DFT results

- TaMoSe4 (P-6m2): rev-vdW-DF2 calculated band gap 0.00 eV
- Zn3Al2Te6 (C2): r2SCAN+rVV10 calculated band gap 2.08 eV
- AgHg2BSe4 (I-4): r2SCAN+rVV10 calculated band gap 0.09 eV
- Pr2C2H (C2/m): DFT-r2SCAN (remark: 4f levels left out) calculated band gap 0.00 eV
- Cs2Mg2Te3 (C2/m): DFT-HSE06 calculated band gap 2.53 eV
- cubic CdIn2S4: DFT-HSE06 calculated band gap 2.22 eV; vs expt.: band gap = 2.35 eV (single crystal, room-temperature optical absorption)
- Bi2SnTe4 (R-3m): DFT-HSE06 (remark: without spin-orbit coupling) calculated band gap 0.67 eV
- AgCuTiTe3 (C2/m): DFT-HSE06 calculated band gap 0.60 eV